Bi2MnTe4 (R-3m) / PBE+D3(BJ) / lattice constant a 4.280 Å / lattice constant c 40.34 Å; vs experimental value: a = 4.334, c = 40.91 Å (diffraction)
Al3GaN3P (P3m1), (11-20)-oriented surface, 8.2 Å slab / DFT (PBE) / ionization energy 4.57 eV
high-temperature tetragonal NbPO5, neutral P vacancy (V_P), 28-atom simulation cell / DFT (PBEsol) / net spin moment of the cell 5 μB / largest spin moment on one atom 0.917 μB
Pb3S2Se (Immm), (010)-oriented surface, 6.0 Å slab / DFT-LDA / ionization energy 4.60 eV